Calculated properties

At the LDA level, orthorhombic TiTaCo4Ir2 (space group Pmm2) (remark: doubtful) shows a volume of 12.1 Å³ per atom.
At the PBEsol level, tetragonal TiCo2Sn (space group P4/mmm) (-0.5% isotropic strain within the (001) plane) shows a volume of 13.7 Å³ per atom. Measurements on unstrained TiCo2Sn (Fm-3m) find a volume of 13.91 Å³/atom (diffraction).
According to HSE06, tetragonal Zn2InSb2 (space group I4/mmm) (-1.2% isotropic strain within the (110) plane) has a volume of 25.2 Å³ per atom.
According to HSE06, tetragonal SrMg2Cd2 (space group I4/mmm) has a volume of 28.0 Å³ per atom.
At the rVV10 level, orthorhombic CI2Se4 (space group Pna2_1) (P = 2 GPa) shows a volume of 27.4 Å³ per atom.
At the r2SCAN level, trigonal Ba2CaS3 (space group P-3m1) shows a volume of 29.6 Å³ per atom.
At the Stillinger-Weber (force field) level, rhombohedral HgCd4Te5 (space group R3m) shows a volume of 33.9 Å³ per atom.
At the r2SCAN level, monoclinic Cd5Al2 (space group C2/c) shows a volume of 20.7 Å³ per atom.
According to LDA, ω-WB2 has a volume of 8.9 Å³ per atom. In the lab, WB2 (P63/mmc) shows a volume of 8.91 Å³/atom (diffraction).
At the r²SCAN+rVV10 level, Ru4CuNi (space group P3m1) shows a volume of 12.8 Å³ per atom.
At the LAK level, full-Heusler FeCo2Ga (P = 6 GPa) shows a volume of 11.7 Å³ per atom. In experiments on FeCo2Ga (Fm-3m) at ambient pressure, the volume is 11.80 Å³/atom (diffraction).
According to PBEsol, Hf2PdNi3Al2 (space group P3m1) has a volume of 14.7 Å³ per atom.
At the PBEsol level, Ag2CdGeTe4 (space group I-42m) shows a volume of 31.2 Å³ per atom.
At the SevenNet-l3i5 (machine-learned potential) level, hexagonal Ba2Cu2BiAs (space group P-6m2) (P = 0.5 GPa) shows a volume of 28.1 Å³ per atom.
According to PBEsol, monoclinic KRb2Ag3O6 (space group C2/m) (C2/m ordering, 67% unlike pairs) has a volume of 16.6 Å³ per atom.
At the SevenNet-0 (machine-learned potential) level, U2Ru3Al (space group P63/mmc) (remark: doubtful: it relaxed to a cell whose proportions differ from the given one's by over 8%) shows a volume of 17.7 Å³ per atom.